Computed values

Calculations on a Ta-for-W substitution (site 1 of 2) in tin tungsten molybdenum sulfide SnW2MoS8 [Pmm2, orthorhombic] (1 in 4) with r²SCAN+D3(BJ)-ATM yield a ΔE_sub of -1.3 eV.

With HSE06, we obtain for Re substituting for Ru in SrRu2O6 [P-31m] (1 in 6) a theoretical largest spacing between adjacent energy levels near the Fermi level of 0.770 eV, a theoretical E_gap (HOMO-LUMO) of 0.000 eV, a total spin magnetic moment of the cell of 1 μ_B and a max. atomic spin moment ms of 1.729 μ_B. Experimentally, undoped SrRu2O6 (P-31m) has a band gap of 0.4 eV (single crystal, 10 K, Ru L3 RIXS).

With mBEEF, we obtain for a Fe-for-Sn substitution in α-SnO [P4/nmm, tetragonal] (1 in 16) (remark: doubtful: it includes the strain energy of another functional's geometry) a ΔE_sub of 0.5 eV.

With PBEsol, we obtain for the cesium lead thallium bromide CsPbTlBr6 [P312, trigonal] an E_f of -1.1 eV atom⁻¹.